Simulation summary

When ZrRu2Sn (Fm-3m) (-1% biaxial strain in the (001) plane) is calculated with PBEsol (remark: without LO-TO splitting), the maximum zone-center phonon frequency (no LO-TO splitting) is 220 cm^-1.

When LiSrCuF6 (P312) is calculated with HSE06 (remark: without LO-TO splitting), the maximum zone-center phonon frequency (no LO-TO splitting) is 525 cm^-1.

When AuNO2F6 (P2/m) (at 2 GPa) is calculated with SevenNet-0+D3(BJ) (machine-learned potential) (remark: without LO-TO splitting), the maximum zone-center phonon frequency (no LO-TO splitting) is 2437 cm^-1.

We ran HSE06 on ScCuO2 (P-421m) (remark: without LO-TO splitting) and found that its maximum zone-center phonon frequency (no LO-TO splitting) is 548 cm^-1.

We ran PBEsol on cubic La3CdO (Pm-3m, no. 221) ([110] axis strained uniaxially by +2%) (remark: without LO-TO splitting) and found that its maximum zone-center phonon frequency (no LO-TO splitting) is 363 cm^-1.

We ran HSE06 on trigonal La2N (P-3m1, no. 164) (remark: without LO-TO splitting) and found that its maximum zone-center phonon frequency (no LO-TO splitting) is 344 cm^-1.

We ran PBEsol on Co2Pt2CuAl (P4mm) (remark: without LO-TO splitting) and found that its maximum zone-center phonon frequency (no LO-TO splitting) is 325 cm^-1.

We ran PBEsol on tetragonal CuNa4KO2Se (P4/mmm, no. 123) (remark: without LO-TO splitting) and found that its maximum zone-center phonon frequency (no LO-TO splitting) is 654 cm^-1.

We ran HSE06 on LaCu2BiO2Se2 (P4mm) (remark: without LO-TO splitting) and found that its maximum zone-center phonon frequency (no LO-TO splitting) is 442 cm^-1.

We ran MACE-MPA-0 (machine-learned potential) on Co3CuAl2 (P4mm) (-1.5% biaxial strain in the (001) plane) (remark: without LO-TO splitting) and found that its maximum zone-center phonon frequency (no LO-TO splitting) is 288 cm^-1.

We ran rVV10 on trigonal CdBr2 (P3m1, no. 156) (remark: without LO-TO splitting) and found that its maximum zone-center phonon frequency (no LO-TO splitting) is 174 cm^-1.

When Zr3SiSe (Cmcm) is calculated with MACE-MPA-0 (machine-learned potential) (remark: without LO-TO splitting), the maximum zone-center phonon frequency (no LO-TO splitting) is 327 cm^-1.

We ran HSE06 on monoclinic PtBa4 (P2/m, no. 10) (remark: without LO-TO splitting) and found that its maximum zone-center phonon frequency (no LO-TO splitting) is 103 cm^-1.

We ran PBEsol on cubic AlB3N4 (P-43m, no. 215) ([111] axis strained uniaxially by +1.5%) (remark: without LO-TO splitting) and found that its maximum zone-center phonon frequency (no LO-TO splitting) is 1010 cm^-1.

When orthorhombic PbSi3CGe3 (Pmm2, no. 25) is calculated with PET-MAD-S 1.6 (machine-learned potential) (remark: without LO-TO splitting), the maximum zone-center phonon frequency (no LO-TO splitting) is 753 cm^-1.

We ran MACE-MPA-0+D3(BJ) (machine-learned potential) on rhombohedral TaLaBa2Se6 (R-3, no. 148) (remark: without LO-TO splitting) and found that its maximum zone-center phonon frequency (no LO-TO splitting) is 240 cm^-1.

We ran r2SCAN on chalcopyrite SnMgP2 (remark: without LO-TO splitting) and found that its maximum zone-center phonon frequency (no LO-TO splitting) is 365 cm^-1.

We ran r2SCAN on Au3AsTe4 (I-42m) (remark: without LO-TO splitting) and found that its maximum zone-center phonon frequency (no LO-TO splitting) is 170 cm^-1.

When hexagonal ZnTe (P6422, no. 181) (+1.2% isotropic strain within the (11-20) plane) is calculated with BEEF-vdW (remark: without LO-TO splitting), the maximum zone-center phonon frequency (no LO-TO splitting) is 168 cm^-1. In the lab, unstrained ZnTe (F-43m) shows a highest zone-centre phonon of 176.8 cm⁻¹ (inelastic neutron scattering at room temperature).

We ran SOGGA on Sc2RuPt (P4/mmm) (+3% biaxial strain in the (100) plane) (remark: without LO-TO splitting) and found that its maximum zone-center phonon frequency (no LO-TO splitting) is 311 cm^-1.

We ran PBEsol on rhombohedral Zr4CN3 (R-3m, no. 166) (sheared by +1.5% between the [0001] and [1-100] axes) (remark: without LO-TO splitting) and found that its maximum zone-center phonon frequency (no LO-TO splitting) is 606 cm^-1.

We ran PET-OMat-S (machine-learned potential) on Ru7Al2 (P-3m1) (on the lattice of Fe7Al2) (remark: without LO-TO splitting) and found that its maximum zone-center phonon frequency (no LO-TO splitting) is 472 cm^-1.

We ran r2SCAN on trigonal TaNbSi2C4 (P3m1, no. 156) (uniaxial strain ∥ [11-20]: -2.4%, transverse dimensions constant) (remark: without LO-TO splitting) and found that its maximum zone-center phonon frequency (no LO-TO splitting) is 744 cm^-1.

When monoclinic Al2AgO3Br (Cm, no. 8) is calculated with HSE12 (remark: without LO-TO splitting), the maximum zone-center phonon frequency (no LO-TO splitting) is 903 cm^-1.